Calculated properties

| crystal | symmetry | system | functional | result | experiment |
|---|---|---|---|---|---|
| Ti$_2$ZrSc$_2$C$_4$ | C2/m, No. 12 | - | r2SCAN | E$_f$ -0.81 eV per atom | - |
| lead metastannate | Ima2, No. 46 | - | r2SCAN | computed bandgap energy 2.15 eV | PbSnO3 (Fd-3m): band gap 2.8 eV (powder, UV-vis diffuse reflectance) |
| InAl2P3 | Cmc21 | - | r2SCAN | average volume per atom 22.1 Å3/atom | - |
| Na$_4$B$_3$H$_{12}$Br | I$\bar{4}$2m, No. 121 | - | G₀W₀@r²SCAN | bandgap calculated with G0W0 9.31 eV | - |
| AsPSe$_3$ | Pnn2, No. 34 | - | r²SCAN+D4 | net magnetic moment μ 0.00 μB per atom | - |
| Pd$_2$Th$_3$Ge$_4$ | C2/m, No. 12 | (112) surface | r2SCAN | work function φ 3.63 eV | - |
| SnCu$_2$Cs$_2$Se$_2$S$_2$ | C2/c, No. 15 | - | r²SCAN+rVV10 | average surface energy of the equilibrium crystal shape 0.28 J/m2; fraction of the Wulff shape covered by the predominant {hkl} family 43 %; Wulff shape flatness 1.04; elongation ratio of the Wulff shape 2.39; Wulff shape sphericity Ψ 0.84; nanoparticle formation energy (size 5 nm) -0.736 eV per atom | - |
| LiAgAuTaO4 | P2/c | - | the study of doping limits (r²SCAN, against HSE06's band edges) | p-type doping limit relative to the valence band maximum -0.59 eV; n-type Fermi-level pinning position below the conduction band edge 1.03 eV | - |
| SnAgCaSbO$_6$ | R$\bar{3}$, No. 148 | - | HSE06 | computed bandgap energy 2.55 eV | - |
| BiMgZnO$_6$As | P2$_1$/m, No. 11 | - | r2SCAN | elastic shear modulus 41 GPa; Young modulus 109 GPa | - |
| MnPb$_2$O$_4$ | P4$_2$/mbc, No. 135 | - | r²SCAN+U | average surface energy of the equilibrium crystal shape 0.44 J/m2; fraction of the Wulff shape covered by the predominant {hkl} family 38 %; Wulff shape flatness 1; elongation ratio of the Wulff shape 2.03; Wulff shape sphericity Ψ 0.89; nanoparticle formation energy (size 5 nm) -1.501 eV per atom | - |
| Ga$_2$InFe$_2$LiO$_8$ | P2/m, No. 10 | - | r²SCAN+U | maximum on-site magnetic moment 3.70 Bohr magnetons; saturation magnetisation μ_0M_s 0.00 T; lowest energy among non-FM spin configurations, referenced to FM -96.6 meV per magnetic atom | - |
| Pd$_5$Mg$_2$Si | Pbam, No. 55 | - | r2SCAN | E$_f$ -0.72 eV per atom | - |
| W4Re | I4/m | - | r2SCAN | average formation energy E$_f$ for a vacancy set 2.68 eV | - |
| Al$_2$CuCsTe$_4$ | Ima2, No. 46 | nickel on the copper site | the study of a defect (r²SCAN+rVV10, along one configuration coordinate) | acceptor emission bandwidth at RT 0.28 eV; Huang-Rhys factor of the defect 8.3 | - |
| InCu$_3$Cs$_2$Te$_4$ | Ibam, No. 72 | - | r²SCAN+rVV10 | net magnetic moment μ 0.00 μB per atom | - |
| Nb$_8$Si$_{11}$As$_5$ | P4mm, No. 99 | - | r2SCAN | crystallographic density D$_x$ 6.20 g/cc; formation energy with respect to competing phases 43 meV atom⁻¹; cohesive energy 5.44 eV per atom; D(E$_F$) 0.24 per eV per atom | - |
| CdSiP2 | I-42d | - | r2SCAN | elastic shear modulus 43 GPa; Young modulus 109 GPa | - |
| Al$_6$As$_4$S$_3$ | Cmc2$_1$, No. 36 | - | HSE06 | computed lowest direct bandgap 3.18 eV; computed SOC-corrected band gap 2.95 eV | - |
| Hg$_2$Au | P6$_3$/mmc, No. 194 | (0001) surface | r²SCAN+rVV10 | γ$_{surf}$ 0.39 J/m2 | - |
| PaTh$_2$P$_4$ | I$\bar{4}$2d, No. 122 | - | r2SCAN | average volume per atom 22.4 Å3/atom | - |
| Nb$_{12}$TaBa$_4$RbO$_{22}$ | I4mm, No. 107 | - | r2SCAN | average volume per atom 13.7 Å3/atom | - |
| Ti$_3$Lu$_2$Rb$_2$O$_{10}$ | P2$_1$/c, No. 14 | - | r2SCAN | elastic shear modulus 51 GPa; Young modulus 130 GPa | - |
| Sc$_5$AsS$_6$ | P1, No. 1 | - | r2SCAN | net magnetic moment μ 0.00 μB per atom | - |